| crystal | space group | case | expt. | method | remark | result |
|---|---|---|---|---|---|---|
| ordered MoS1.25Se0.75 | Pm, monoclinic | +1.6% isotropic strain within the (001) plane | - | PBE+D3(BJ) | - | lattice constant a 5.617 Å; lattice constant b 3.248 Å; lattice constant c 12.29 Å; density 5.786 g/cm³; mean distance to the nearest neighbour 2.438 Å; shortest distance from Se to its first shell of neighbours 2.529 Å |
| LiGaO2 | Imma | - | LiGaO2 (Pna21): volume 10.75 Å³/atom (diffraction) | DFT (PBEsol) | - | volume 8.5 Å³/atom |
| fcc tin | - | - | Sn (I41/amd): shear modulus 20.8 GPa (polycrystal, rolled); Sn (β, I41/amd): Young's modulus 49.9 GPa (293 K) | DFT (PBEsol) | - | density of states within about 0.2 eV of the Fermi level 0.531 states/eV per atom; mean Fermi velocity 15.07 10⁵ m/s; shear modulus (Hill average) 7.46 GPa; Young's modulus (Hill average) 21.40 GPa; elastic constant C11 56.07 GPa; elastic constant C12 53.58 GPa |
| zinc-blende ZnS | F-43m | -2% uniaxial strain along [111] | unstrained ZnS (β, F-43m): band gap 3.66 eV | HSE06@PBE | - | theoretical band gap 3.34 eV |
| Cr2Tl | I4/mmm, tetragonal | -1.5% isotropic strain within the (001) plane | - | DFT-LDA | - | density of states within about 0.2 eV of the Fermi level 0.935 states/eV per atom; mean Fermi velocity 2.909 10⁵ m/s |
| Pd5CdSe | P4/mmm, tetragonal | - | - | r2SCAN+rVV10 | - | density of states within about 0.2 eV of the Fermi level 0.291 states/eV per atom |
| ordered NiGe0.25Si0.75 | R3, rhombohedral | -1.2% isotropic strain within the (0001) plane | - | DFT (PBE) | - | density of states within about 0.2 eV of the Fermi level 0.372 states/eV per atom; energy relative to the unstrained cell 2.633 meV/atom; mean in-plane stress, positive in tension -2.957 GPa |
| cadmium telluride | - | - | volume 34.01 Å³/atom (diffraction) | r2SCAN meta-GGA | - | volume 35.3 Å³/atom |
| Sn3Sb5 | P4mm, tetragonal | - | - | r2SCAN+SOC | doubtful: it includes the strain energy of another functional's geometry | energy of formation 0.03 eV/atom |
| AuSbSe2 | R3m | - | - | DFT (PBEsol) | - | volume 22.4 Å³/atom |
| L10 NiFe | P4/mmm, tetragonal | under uniaxial strain of -1.6% in the [001] direction | unstrained Fe0.5Ni0.5 (alloy, Fm-3m): ordered moment 2.54 μB (single crystal, for Fe, 300 K, disordered, neutron scattering) | DFT (PBEsol) | - | density of states within about 0.2 eV of the Fermi level 0.635 states/eV per atom; mean Fermi velocity 4.541 10⁵ m/s; spin polarisation near the Fermi level -35.43 %; largest spin moment on one atom 2.540 μB; energy relative to the unstrained cell 1.892 meV/atom; uniaxial stress, positive in tension -3.476 GPa |
| Pb3CdS2Te2 | P4/mmm | - | - | SCAN | doubtful: it includes the strain energy of another functional's geometry | energy of formation -0.38 eV/atom |
| Na3CuO3 | P4_2/mnm, tetragonal | - | - | PBE0 | - | theoretical band gap 3.54 eV |
| potassium triselenide | Cmc2_1, orthorhombic | - | - | HSE06@PBE | - | theoretical band gap 1.28 eV |
| Pb3Zr2TiO9 | Amm2 | at 6 GPa | - | DFT (PBE) | - | longest distance from O to its first shell of neighbours 2.132 Å; change in volume -4.639 % |
| Zr3S2Se4 | P-3m1, trigonal | using the Sn3S2Se4 cell parameters | - | r2SCAN+D3(BJ) | - | mean distance to the nearest neighbour 2.654 Å; mean distance from the Zr site to its 6 nearest neighbours 2.654 Å |
| Ni3Pt | Pm-3m, cubic | using the Ni3Fe cell parameters | - | revTPSS | - | density of states within about 0.2 eV of the Fermi level 1.416 states/eV per atom; spin polarisation near the Fermi level -56.56 %; largest spin moment on one atom 0.609 μB |
| FePt6Si | P4/mmm | - | - | DFT (PBEsol) | - | net moment 0.00 μB/atom |
| La5ScO9 | P3m1, trigonal | - | - | SevenNet-l3i5 (machine-learned potential) | without LO-TO splitting | top optical phonon 615 cm-1 |
| TiTaC2 | R3m, rhombohedral | -1% isotropic strain within the (0001) plane | - | PET-MAD-S 1.6 (machine-learned potential) | - | volume 13.4 Å³/atom |
| SrCa3F8 | Pm-3m | +3% uniaxial strain along [111] | - | DFT (PBEsol) | - | theoretical band gap 6.93 eV |
| LaGa2 | P6/mmm, hexagonal | - | volume 23.79 Å³/atom (diffraction) | PW91 | - | volume 24.3 Å³/atom |
| InGaAlN3 | Cm, monoclinic | - | - | WC | doubtful: it includes the strain energy of another functional's geometry | energy of formation -0.62 eV/atom |
| BiSbSeTe2 | P1 | +4.5% shear strain between [100] and [001] | - | PBE+D3(BJ) | doubtful: it relaxed to a cell whose proportions differ from the given one's by over 8% | energy relative to the unstrained cell 7.376 meV/atom; shear stress 1.613 GPa |
| PbSi3CGe3 | Cm | - | - | PET-MAD-S 1.6 (machine-learned potential) | - | volume 19.9 Å³/atom |
| VSn3S6Se2 | P2/m, monoclinic | - | - | DFT-LDA | - | net moment 0.06 μB/atom |
| TaNb2AsP2 | Cm, monoclinic | - | - | DFT (PBE) | - | volume 16.5 Å³/atom |
| ordered GaP0.25As0.75 | Cm, monoclinic | - | GaP0.25As0.75 (alloy, F-43m): band gap 1.72 eV (film, photoluminescence) | DFT (PBE) | - | theoretical smallest direct gap 0.456 eV |
| In4Ga2Sb3As3 | Cm, monoclinic | - | - | PET-OMAD-S (machine-learned potential) | without LO-TO splitting | top optical phonon 225 cm-1 |
| 4H-Ag | P63/mmc | started as P63/mmc | Ag (Fm-3m): shear modulus 27 GPa (approximate), Poisson's ratio 0.38 (bulk), longitudinal speed of sound 3.6 km/s (isotropic); Ag (fcc, Fm-3m): Young's modulus 81 GPa (293 K) | r2SCAN meta-GGA | - | density of states within about 0.2 eV of the Fermi level 0.264 states/eV per atom; shear modulus (Hill average) 30.56 GPa; Young's modulus (Hill average) 83.52 GPa; energy relative to the fcc structure 3.62 meV/atom; Poisson's ratio (Hill average) 0.367; longitudinal speed of sound in a polycrystal 3.746 km/s |
| Al2B4N5P | Cm, monoclinic | +0.8% isotropic strain within the (001) plane | - | rev-vdW-DF2 | - | volume 11.7 Å³/atom |
| B2TaNbO8 | I-4m2, tetragonal | under uniaxial strain of -1% in the [110] direction | - | DFT-LDA | - | hole mass (harmonic mean over directions) 1.838 m_e; energy relative to the unstrained cell 0.790 meV/atom; uniaxial stress, positive in tension -2.696 GPa |